At the Stillinger-Weber (force field) level, orthorhombic Zn₂Cd₃Se₂Te₃ [Imm2] ((010) in-plane biaxial strain of +1%) shows a mean atomic volume of 29.4 A^3/atom.

At the SOGGA level, LaSi2 [P63mc] shows a DOS near EF (about ±0.2 eV) of 0.543 states/eV per atom.

According to rVV10, orthorhombic GaInO₃ [Cmc2₁] (uniaxial [100] strain of +0.75%) has a minimum optical phonon frequency ω_min at the Γ point (imaginary modes negative) of 70.93 cm⁻¹.

According to DFT-HSE06, cubic BiNiHf [F4̄3m] ((110) in-plane biaxial strain of -3%) (remark: without LO-TO splitting) has an ω_max(Γ) of 219 cm⁻¹.

At the PET-OMat-S (machine-learned potential) level, LaAlTe2 [Pm] (remark: without LO-TO splitting) shows an ω_max(Γ) of 270 cm⁻¹.

At the HSEsol level, monoclinic CdAg₂GeSe₃Te [Cm] shows a calculated band gap of 0.66 eV.

At the DFT-HSE06 level, cubic InZnLaSr [F4̄3m] shows an E_f of -0.40 eV/atom.

According to AM05, rhombohedral TiSiCSn [R3m] has a DOS near EF (about ±0.2 eV) of 0.891 states/eV per atom, a mean Fermi velocity ⟨vF⟩ of 1.989 10⁵ m/s, a spin polarization P close to the Fermi level of 4.86 % and a maximum local spin moment of 0.291 Bohr magnetons.

According to HSE06+D3, cubic NO₂ [Im3̄] (2 GPa) has a calculated band gap of 4.51 eV.

At the MACE-MPA-0 (machine-learned potential) level, rhombohedral CuScS₂ [R3m] shows a mean atomic volume of 18.9 A^3/atom. When CuScS2 (P3m1) is measured, the volume is 18.40 Å³/atom (diffraction).

According to EAM (force field), monoclinic AgAuCu₃ [C2/c] has a mean atomic volume of 14.2 A^3/atom.

At the DFT-HSE06 level, PbS [P21/m] (at 1.5 GPa) (remark: without LO-TO splitting) shows an ω_max(Γ) of 268 cm⁻¹. When PbS (Fm-3m) at ambient pressure is measured, the highest zone-centre phonon is 65 cm⁻¹ (at 300 K).